DFT results

DFT (PBEsol) predicts that CaO6SnTi2 [P4/mmm, no. 123] has a volume per atom of 12 Å³/atom.
DFT (PBEsol) predicts that InLu3N4 [C2/m, no. 12] (ordered C2/m structure with 42% unlike-atom pairs) has a volume per atom of 13 Å³/atom.
SevenNet-0+D3(BJ) (machine-learned potential) predicts that BaO6Sc2Zr [P4/mmm, no. 123] has a volume per atom of 13 Å³/atom.
DFT (PBE) gives InAlAsSb [Pm] a volume per atom of 30 Å³/atom.
DFT (PBEsol) predicts that In2N4ScY [R-3m, no. 166] has a volume per atom of 13 Å³/atom.
In experiments on Pd (Fm-3m), the volume is 14.75 Å³/atom (diffraction). DFT (PBE) gives Pd [Fm-3m] a volume per atom of 15 Å³/atom.
rev-vdW-DF2 predicts that BiSb3Sn2Te8 [Cm, no. 8] ((100)-plane biaxial strain: +0.75%) has a volume per atom of 33 Å³/atom.
PET-OMat-S (machine-learned potential) predicts that AgLiNbZr [Pmm2, no. 25] ((100)-plane biaxial strain: +2%) has a volume per atom of 19 Å³/atom.
DFT (PBEsol) predicts that cubic SrHfO3 [Pm-3m] has a volume per atom of 14 Å³/atom.
SevenNet-0 (machine-learned potential) gives Ge4Ni2PdPt [Pm, no. 6] a volume per atom of 15 Å³/atom.
Experiment gives CoFe (Pm-3m) a volume of 11.66 Å³/atom (diffraction). r2SCAN+rVV10 predicts that B2 CoFe has a volume per atom of 11 Å³/atom.
As measured, GePt (Pnma) has a volume of 16.08 Å³/atom (diffraction). DFT (PBEsol) predicts that MnP-type GePt has a volume per atom of 16 Å³/atom.
PET-OMat-S (machine-learned potential) gives Mn2PCl [P3m1] (remark: not the ground state; doubtful: it relaxed to a cell whose proportions differ from the given one's by over 8%) a volume per atom of 21 Å³/atom.
DFT (PBE) gives CuNi2S4 [Fd-3m, no. 227] a volume per atom of 16 Å³/atom.
Measurements on CuInSe2 (I-42d) at ambient pressure find a volume of 24.24 Å³/atom (diffraction). DFT (PBEsol) gives chalcopyrite CuInSe2 (under 4 GPa) a volume per atom of 23 Å³/atom.
As measured, GeS2 (I-42d) has a volume of 22.88 Å³/atom (diffraction). vdW-DF-cx predicts that GeS2 [P42/nmc, no. 137] has a volume per atom of 22 Å³/atom.